Computed values

## CaIrRuGe2 (I-4m2)
PET-OMat-S (machine-learned potential) results
compression modulus: 111 GPa

## Mg2Zn2S3Te (Amm2)
DD-r²SCANH results
calculated VBM–CBM gap: 2.65 eV

## ZrPdP (P-62m)
HISS results
DOS within ~0.2 eV of E_F: 0.544 states/eV per atom

## Sr4ZnCdBi4 (Cm), biaxially strained by +1.2% in the (001) plane
r²SCAN+rVV10 results
total energy per atom referenced to zero strain: 1.826 meV per atom
mean in-plane stress σ_∥ (positive = tensile): 0.714 GPa

## Li2TlAlSe2S2 (C2)
r²SCAN+rVV10 results
directionally averaged hole effective mass (harmonic mean): 1.425 m0

## hexagonal lithium peroxide, -0.5% [11-20] uniaxial strain
HSE06 results
calculated VBM–CBM gap: 4.22 eV
lab value: unstrained LiO (P63/mmc): optical gap = 3.0 eV (powder, 295 K, UV/Vis diffuse reflectance)

## LiAg4F5 (I4/m)
r2SCAN results
calculated VBM–CBM gap: 0.60 eV

## Co2NiPt2Cu (I4/mmm)
PBEsol results
compression modulus: 234 GPa

## Ag5Cu (P4/mmm)
EAM (force field) results
C44: 49.90 GPa
VRH Poisson's ratio: 0.364
longitudinal acoustic velocity (polycrystalline average): 3.886 km/s
transverse sound velocity v_t of the polycrystalline aggregate: 1.796 km/s
elastic Debye temperature θ_D: 237.2 K

## Ti5W3 (Cmmm)
HSEsol results
calculated VBM–CBM gap: 0.00 eV

## CdGe4Te5 (I4/mmm)
HSEsol results
V/N: 25.9 Å^3/atom

## CSi3 (Pmmn)
PBEsol results
DOS within ~0.2 eV of E_F: 0.126 states/eV per atom

## Pb3Cl3IBr2 (R3)
rVV10 results
V/N: 34.3 Å^3/atom

## Cu2Al3 (I4/mmm)
LDA results
DOS within ~0.2 eV of E_F: 0.337 states/eV per atom

## hcp Mg (P63/mmc), -2.4% uniaxial strain along [11-20]
r²SCAN+D3(BJ) results
DOS within ~0.2 eV of E_F: 0.352 states/eV per atom
⟨v_F⟩: 9.320 10⁵ m/s
direction-averaged ω_p: 7.337 eV
ρ_0λ averaged over transport directions: 10.67 10⁻¹⁶ Ω m²
total energy per atom referenced to zero strain: 2.741 meV per atom
stress along the uniaxial loading direction (positive for tension): -1.669 GPa

## MgHfIrAl (F-43m)
LDA results
lowest photon energy hν with α ≥ 10 μm⁻¹: 1.670 eV
optical reflectivity at a wavelength of 589 nm: 47.15 %
index of refraction n for 589 nm light: 4.964
imaginary refractive index (589 nm): 1.415
index of refraction n for 193 nm light: 1.541
imaginary refractive index (193 nm): 2.800